Simulation summary

With DFT-HSE06, we obtain for Al3RhGa2 [Immm] a calculated VBM–CBM gap of 0.00 eV.
With DFT-r2SCAN, we obtain for MgScNO [P4/mmm] (uniaxially strained by +2.4% along [001]) a calculated VBM–CBM gap of 1.25 eV.
Experimentally, unstrained SrRu2O6 (P-31m) has a band gap of 0.4 eV (single crystal, 10 K, Ru L3 RIXS). Calculations on SrRu2O6 [P-31m] (-1.5% biaxial strain parallel to (0001)) with LDA (VWN) (remark: doubtful: so small a gap may close between the k-points) yield a calculated VBM–CBM gap of 0.02 eV.
With DFT-HSE06, we obtain for SnHfSi2O8 [Cmm2] a calculated VBM–CBM gap of 4.54 eV.